{"compound": "cubic Ba2O6SeZn", "space_group": "Fm-3m", "method": "MACE-MPA-0 (machine-learned potential)", "lowest q = 0 optical phonon frequency ν_opt (minus sign if imaginary) [cm^-1]": 102.5}
{"compound": "cubic ScSi4Sn3", "space_group": "Pm-3m", "system": "+1.5% (001) biaxial strain", "method": "DFT-PBEsol", "electronic density of states near the Fermi level (within about 0.2 eV) [states/eV per atom]": 0.593, "E(ε) − E(0) [meV per atom]": 4.869, "⟨σ∥⟩ (tension positive) [GPa]": 2.318}
{"compound": "monoclinic Cl6NiRh", "space_group": "C2", "method": "PBE+D3(BJ)", "cell volume per atom [A^3/atom]": 21.2}
{"compound": "hexagonal silica", "space_group": "P6_222", "experimental value": "SiO2 (P42/mnm): optical gap 8.75 eV (single crystal, 290 K, optical absorption threshold)", "method": "RPBE", "calculated lowest direct band-gap energy E_dir [eV]": 5.878}
{"compound": "rhombohedral Br3Cs2F3Tl2", "space_group": "R3m", "method": "WC", "hole effective mass (harmonic mean over directions) [m0]": 1.322}
{"compound": "trigonal Fe8ScTa3", "space_group": "P3m1", "system": "NM calculation", "method": "DFT-r2SCAN", "remark": "doubtful: it includes the strain energy of another functional's geometry", "relative energy vs. the run started from ferromagnetic order [meV per Fe atom]": 434.1}
{"compound": "orthorhombic CoNi2Si6", "space_group": "Immm", "method": "DFT-PBEsol", "a-axis lattice constant [Å]": 3.778, "lattice parameter b [Å]": 5.349, "cell parameter along the c axis [Å]": 11.32, "ρ_calc [g/cm³]": 5.005, "average nearest-neighbor distance ⟨dNN⟩ [Å]": 2.302, "smallest first-neighbour distance of silicon [Å]": 2.295}
{"compound": "orthorhombic Hf2W", "space_group": "Cmmm", "method": "DFT-r2SCAN", "electronic density of states near the Fermi level (within about 0.2 eV) [states/eV per atom]": 1.265}
{"compound": "HgZnCrO4", "space_group": "P4322", "method": "DFT-r2SCAN", "maximum spin magnetic moment on a single atom [μB]": 2.200}
{"compound": "tetragonal ordered Hf0.5Ti0.5C", "space_group": "P4/mmm", "method": "DFT-PBEsol", "cell volume per atom [A^3/atom]": 11.2}
{"compound": "tetragonal Ba3O9Sn2Ti", "space_group": "P4/mmm", "method": "DFT-r2SCAN", "electron effective mass [m0]": 0.27}
{"compound": "Ba2TiZrO6", "space_group": "P4/mmm", "method": "MACE-MPA-0 (machine-learned potential)", "cell volume per atom [A^3/atom]": 14.3}
{"compound": "Lu2RuFeSi2", "space_group": "P-4m2", "method": "PET-OMat-S (machine-learned potential)", "Hill shear modulus [GPa]": 57.82, "isotropic Young's modulus in the Voigt–Reuss–Hill (VRH) scheme [GPa]": 146.2, "c11 [GPa]": 186.0, "c12 [GPa]": 63.60, "c13 [GPa]": 71.77, "c33 [GPa]": 148.6}
{"compound": "ordered In0.5Ga0.5S", "system": "freestanding sheet, +3% in-plane uniaxial strain perpendicular to the shortest lattice vector", "method": "DFT-PBEsol", "remark": "doubtful", "VBM depth below vacuum [eV]": 6.12}
{"compound": "trigonal ordered Cd0.5Hg0.5S0.5Te0.5", "space_group": "P3m1", "method": "DFT-PBEsol", "a-axis lattice constant [Å]": 4.373, "cell parameter along the c axis [Å]": 7.172, "ρ_calc [g/cm³]": 6.609, "average nearest-neighbor distance ⟨dNN⟩ [Å]": 2.605, "smallest first-neighbour distance of tellurium [Å]": 2.762, "maximum first-shell bond length around tellurium [Å]": 2.808}
{"compound": "trigonal C2HfSi", "space_group": "P3m1", "method": "r2SCAN0", "calculated VBM–CBM gap [eV]": 2.83}
{"compound": "cubic BaGaLi3Te4", "space_group": "P-43m", "method": "DFT-PBEsol", "remark": "without LO-TO splitting", "highest-frequency Γ mode without LO–TO splitting [cm^-1]": 352}
{"compound": "rhombohedral Au7Rb4Sn2", "space_group": "R-3m", "system": "uniaxial strain ∥ [0001]: +1.5%", "method": "DFT-r2SCAN", "calculated VBM–CBM gap [eV]": 0.00}
{"compound": "tetragonal CSn9", "space_group": "I-4", "method": "LAK", "remark": "doubtful: it includes the strain energy of another functional's geometry", "E_form [eV per atom]": 0.29}
{"compound": "orthorhombic Al2O5Si", "space_group": "Cmcm", "experimental value": "Al2O5Si (Pnma): band gap 9.1 eV (single crystal, XPS valence edge plus core-level electron energy loss onset)", "method": "HSE06@PBE", "calculated VBM–CBM gap [eV]": 7.66}
{"compound": "monoclinic magnesium metagermanate", "space_group": "C2/m", "experimental value": "MgGeO3 (C2/c): volume 10.88 Å³/atom (293 K, diffraction)", "method": "DFT-PBEsol", "cell volume per atom [A^3/atom]": 10.9}
{"compound": "orthorhombic CGeSeZn", "space_group": "I2_12_12_1", "system": "+4.5% biaxial (100) strain at constant perpendicular cell length", "method": "DFT-PBEsol", "average nearest-neighbor distance ⟨dNN⟩ [Å]": 2.160, "smallest first-neighbour distance of germanium [Å]": 2.008, "maximum first-shell bond length around germanium [Å]": 2.008}
{"compound": "tetragonal vanadium dioxide", "space_group": "P4_2/mnm", "system": "with the lattice vectors of NbO2", "method": "DFT (LDA)", "magnetization M [μB/atom]": 0.33}
{"compound": "orthorhombic CrCs2F7Rb", "space_group": "Cmmm", "method": "DFT-r2SCAN", "maximum spin magnetic moment on a single atom [μB]": 1.960}
{"compound": "rhombohedral ordered Ta1.5Nb1.5Ge", "space_group": "R32", "system": "uniaxial strain ∥ [0001]: +1.5%", "method": "DFT-PBEsol", "cell volume per atom [A^3/atom]": 16.8}
{"compound": "monoclinic BaHf2O6Pb", "space_group": "Cm", "method": "MACE-MPA-0+D3(BJ) (machine-learned potential)", "lowest q = 0 optical phonon frequency ν_opt (minus sign if imaginary) [cm^-1]": -26.87}
{"compound": "thallium(I) bromide", "system": "freestanding sheet", "method": "DFT (LDA)", "calculated lowest direct band-gap energy E_dir [eV]": 2.843}
{"compound": "rock-salt rubidium bromide", "method": "GLLB-SC", "hole effective mass (harmonic mean over directions) [m0]": 1.875}
{"compound": "B2 BeCo", "experimental value": "volume 8.85 Å³/atom (diffraction)", "method": "DFT-PBEsol", "cell volume per atom [A^3/atom]": 8.5}
{"compound": "tetragonal ordered Cd0.5Zn0.5S", "space_group": "P-4m2", "method": "HSEsol", "calculated VBM–CBM gap [eV]": 2.47}
{"compound": "tin monosulfide", "system": "freestanding sheet, +3.2% uniaxial strain along the shortest lattice vector, other dimensions fixed", "method": "PET-OMat-S (machine-learned potential)", "E(ε) − E(0) [meV per atom]": 5.055, "uniaxial stress as force per unit width (positive for tension) [N/m]": 1.130}
{"compound": "monoclinic SSbSe", "space_group": "C2/m", "method": "revPBE+D3(BJ)", "cell volume per atom [A^3/atom]": 23.5}